Computed values

At the MACE-MPA-0 (machine-learned potential) level, BaPbRu2O6 in P4/mmm shows an atomic volume of 13.1 Å³ per atom.

At the GGA-PBE level, InGaAl₂O₆ in Cm, no. 8 shows an atomic volume of 11.0 Å³ per atom.

According to GGA-PBEsol, In4NPAs2 in P-42m (at 2 GPa) has an atomic volume of 23.2 Å³ per atom.

Experimentally, unstrained WN (P-6m2) has a volume of 10.23 Å³/atom (diffraction). According to CHGNet 0.3.0 (machine-learned potential), δ-WN in P-6m2 (-1% biaxial strain in the (11-20) plane) has an atomic volume of 10.3 Å³ per atom.

At the vdW-DF level, In₂NAs in P3m1, no. 156 shows an atomic volume of 23.9 Å³ per atom.

According to WC, Sc₃LaN in Pm3̄m, no. 221 has an atomic volume of 19.6 Å³ per atom.

When NaBr (Fm-3m) is measured, the volume is 26.64 Å³/atom (diffraction). At the GGA-PBEsol level, rock-salt sodium bromide in Fm3̄m, no. 225 shows an atomic volume of 25.9 Å³ per atom.

At the PET-OMAD-S (machine-learned potential) level, CaMgW₂Se₈ in I4̄, no. 82 shows an atomic volume of 25.7 Å³ per atom.

In the lab, unstrained CdS (F-43m) shows a volume of 24.81 Å³/atom (diffraction). According to GGA-PBEsol, zinc-blende cadmium(II) sulfide in F4̄3m, no. 216 (+2% uniaxial strain parallel to [001]) has an atomic volume of 24.9 Å³ per atom.

At the CHGNet 0.3.0 (machine-learned potential) level, HfTaSi in Amm2, no. 38 shows an atomic volume of 17.5 Å³ per atom.

Experiment gives SiO2 (P3121) a volume of 12.58 Å³/atom (diffraction). According to r²SCAN, silicon(IV) oxide in Pccn, no. 56 has an atomic volume of 13.6 Å³ per atom.

According to GGA-PBE, OsSnS in Pmn21 has an atomic volume of 18.5 Å³ per atom.

According to GGA-PBE, Ba₂TiSnO₆ in P4/mmm, no. 123 has an atomic volume of 13.8 Å³ per atom.

When MgGeO3 (C2/c) is measured, the volume is 10.88 Å³/atom (293 K, diffraction). According to optB88-vdW, magnesium metagermanate in C2/m, no. 12 has an atomic volume of 10.6 Å³ per atom.

When Al (Fm-3m) is measured, the volume is 16.60 Å³/atom (diffraction). According to revPBE, hcp aluminium in P6₃/mmc, no. 194 has an atomic volume of 16.6 Å³ per atom.

As measured, unstrained ZrO2 (P21/c) has a volume of 11.70 Å³/atom (diffraction). At the PET-MAD-S 1.6 (machine-learned potential) level, anatase-type zirconium oxide in I4₁/amd, no. 141 (+0.5% uniaxial strain parallel to [001]) shows an atomic volume of 14.4 Å³ per atom.

At the r²SCAN level, Hf₃CN₂ in P2₁/m, no. 11 (biaxially strained by +2% in the (001) plane) shows an atomic volume of 12.1 Å³ per atom.

At the PBEsol+D3(BJ) level, Si2GeO6 in C222 (at 7.5 GPa) shows an atomic volume of 13.4 Å³ per atom.

According to PET-OMat-S (machine-learned potential), CoRu₃AgCd₃ in P4mm, no. 99 has an atomic volume of 16.5 Å³ per atom.

At the AM05 level, TiCoNiSi₆ in P3m1, no. 156 (-1% uniaxial strain parallel to [11̄00]) shows an atomic volume of 13.8 Å³ per atom.

According to GGA-PBEsol, Ga₅Al₃N₈ in P3m1, no. 156 (+0.5% uniaxial strain parallel to [11̄00]) has an atomic volume of 11.1 Å³ per atom.

When unstrained InTe (Fm-3m) is measured, the volume is 29.22 Å³/atom (diffraction). According to PET-OMAD-S (machine-learned potential), tetragonal indium(II) telluride in I4/mcm, no. 140 (-1.5% uniaxial strain parallel to [110]) has an atomic volume of 30.3 Å³ per atom.

At the GGA-PBE level, Bi₂RuAlO₆ in P4/mmm, no. 123 shows an atomic volume of 11.8 Å³ per atom.

According to PET-OMat-S (machine-learned potential), NbWMo in P3m1 has an atomic volume of 16.6 Å³ per atom.

According to PBE+D3(BJ), ZrSSe in P3m1, no. 156 has an atomic volume of 22.9 Å³ per atom.

According to PET-OMAD-S (machine-learned potential), In₂Ga₂AlN₅ in C222₁, no. 20 has an atomic volume of 12.7 Å³ per atom.

At the SevenNet-l3i5 (machine-learned potential) level, Cu₂AuSn in Fm3̄m, no. 225 shows an atomic volume of 16.2 Å³ per atom.

When Pt7Cu (Fm-3m) is measured, the volume is 14.77 Å³/atom (diffraction). At the GGA-PBEsol level, Pt₇Cu in Fm3̄m, no. 225 shows an atomic volume of 14.6 Å³ per atom.

According to GGA-PBE, Ho₂Ni₃Ge₅ in Ibam, no. 72 has an atomic volume of 16.5 Å³ per atom.

According to GGA-PBE, Ba₂FeSnO₆ in P4/mmm, no. 123 has an atomic volume of 13.8 Å³ per atom.

At the MACE-MPA-0 (machine-learned potential) level, AlCo₂ in Fd3̄m, no. 227 shows an atomic volume of 12.0 Å³ per atom.

Experiment gives unstrained PbFCl (P4/nmm) a volume of 20.31 Å³/atom (diffraction). At the PET-OMAD-S (machine-learned potential) level, matlockite (PbFCl) in P4/nmm (-3% uniaxial strain along [001]) shows an atomic volume of 19.7 Å³ per atom.